Al3P2As (P3m1), -0.75% uniaxial strain parallel to [1-100] / DFT (PBE) / energy difference ΔE with respect to the unstrained lattice: 0.450 meV per atom / longitudinal stress in uniaxial tension (+) or compression (−): -0.882 GPa
BAs (P6_3/mmc), pressure: 3 GPa / rev-vdW-DF2 / c44: 10.65 GPa / polycrystalline Poisson's ratio ν (Hill average): 0.260 [expt.: BAs (cubic, F-43m) at ambient pressure: Poisson's ratio 0.22]
Ba2TiPbO6 (Amm2) / DFT (PBEsol) / computed E_g: 0.70 eV
SiO2 (Imma), -0.8% biaxial strain in the (100) plane / DFT (PBE) (remark: without LO-TO splitting) / highest phonon wavenumber at q = 0 (without LO–TO splitting): 1232 cm^-1 [expt.: unstrained SiO2 (rutile (stishovite), P42/mnm): highest zone-centre phonon 967 cm⁻¹ (Raman scattering)]
Ta2NbP3 (P-6) / PET-OMat-S (machine-learned potential) (remark: without LO-TO splitting) / highest phonon wavenumber at q = 0 (without LO–TO splitting): 406 cm^-1
ordered Mg0.75Zn0.25O (R-3m) / rigid-ion Morse (force field) / mean atomic volume: 9.4 Å3/atom
MnFeV2O6 (R3) / PBE+U / lattice constant a: 5.164 Å / cell parameter along the c axis: 14.00 Å
MnFe2PtB2 (Cmm2) / DFT (PBEsol) / DOS near E_F (about ±0.4 eV): 0.791 states/eV per atom / near-E_F spin polarization: -4.68 % / maximum spin magnetic moment on a single atom: 2.122 Bohr magnetons
TaN (P6_3/mmc) / DFT (PBE) / DOS near E_F (about ±0.2 eV): 0.260 states/eV per atom / ⟨v_F⟩: 4.779 10⁵ m/s
Ca2Pb3Sn3 (P-4m2), -1.5% biaxial strain in the (001) plane / PET-OMAD-S (machine-learned potential) / mean atomic volume: 27.0 Å3/atom
YInAlN3 (Imm2) / DFT (PBEsol) / mean atomic volume: 11.8 Å3/atom
MoP (P-6m2), biaxial ε_∥ = -1%, (0001) plane / PBE+D2 / DOS near E_F (about ±0.2 eV): 0.378 states/eV per atom / ⟨v_F⟩: 6.382 10⁵ m/s / energy difference ΔE with respect to the unstrained lattice: 3.580 meV per atom / mean biaxial stress (tension positive): -4.089 GPa
HfSnS4 (P3m1), shear strain of +1.5% between the [1-100] and [11-20] directions / DFT-LDA (remark: doubtful) / conduction-band effective mass: 0.48 m_0
cubic ZnTe / DFT (PBE) (remark: doubtful) / ε_s: 12.1 [expt.: static permittivity 10.1 (300 K)]
Mo2SSeTe2 (P3m1), biaxial ε_∥ = -1.5%, (0001) plane / PBE+D3(BJ) / perpendicular strain ε_⊥ along the (0001) normal: 0.629 %
elpasolite Cs2NaYF6 / DFT (PBEsol) / lattice constant a: 8.996 Å / mass per unit volume: 4.486 g/cm3 / mean nearest-neighbor separation: 2.385 Å [expt.: a = 9.075 Å (powder, diffraction)]
Pb3STe2 (I4/mmm), +1.2% uniaxial strain along [001] / DFT (PBEsol) / lattice constant a: 4.447 Å / cell parameter along the c axis: 18.98 Å / mass per unit volume: 8.039 g/cm3 / mean nearest-neighbor separation: 3.049 Å / shortest Te–neighbor distance in the first coordination shell: 3.156 Å / largest Te–ligand distance in the first coordination shell: 3.330 Å
CaNi4O8 (R-3m) / DFT (PBE) / magnetization M: 0.14 μB/atom
CuP2 (P2_1/c), shear strain of +0.75% between the [010] and [001] directions / GLLB-SC / computed E_g: 1.52 eV [expt.: unstrained CuP2 (P21/c): band gap 1.51 eV (optical absorption edge at room temperature)]
rutile HfO2 / r2SCAN meta-GGA / mass per unit volume: 9.398 g/cm3 / mean nearest-neighbor separation: 2.078 Å / lattice constant a: 4.817 Å / cell parameter along the c axis: 3.206 Å / shortest interatomic distance involving Hf: 2.078 Å [expt.: HfO2 (phase not stated): density 10 g/cm³]
WSeS, freestanding sheet, uniaxially strained by +1.5% along a shortest lattice vector / Stillinger-Weber (force field) / energy difference ΔE with respect to the unstrained lattice: 2.511 meV per atom / σ_2D (uniaxial, tensile positive): 1.795 N/m
Al2Cu (P-3m1) / DFT-LDA / lowest optical-branch frequency at the BZ center (negative for an imaginary mode): 162.3 cm^-1
CuGeSb2Te5 (P3m1) / rev-vdW-DF2 / enthalpy of formation: -0.07 eV atom⁻¹
Ba2FeTaO6 (P4/mmm) / DFT (PBEsol) (remark: not the ground state) / mean atomic volume: 13.1 Å3/atom
ordered Cd3As1.5Sb0.5 (R-3m) / DFT-LDA / enthalpy of formation: 0.16 eV atom⁻¹
YAl3N4 (Pm-3m) / GW (G0W0@PBE) / computed lowest direct bandgap: 2.567 eV
FeCoB2 (Pmn2_1) / CHGNet 0.3.0 (machine-learned potential) / mean atomic volume: 7.9 Å3/atom
LuGaAl2O6 (R3), biaxial ε_∥ = +1.2%, (10-10) plane / DFT (PBEsol) / computed lowest direct bandgap: 3.506 eV
AgS3 (Im-3m) / DFT (PBE) / mean atomic volume: 17.6 Å3/atom
HfWO5 (I4mm) / SCAN / computed E_g: 1.82 eV
B2 YZn (Pm-3m) / PW91 / mean atomic volume: 22.7 Å3/atom [expt.: volume 22.56 Å³/atom (diffraction)]
Ti3Ta3Al2C4 (P-3m1), biaxial ε_∥ = +1.2%, (0001) plane / MACE-MPA-0 (machine-learned potential) / energy difference ΔE with respect to the unstrained lattice: 4.821 meV per atom / mean biaxial stress (tension positive): 4.859 GPa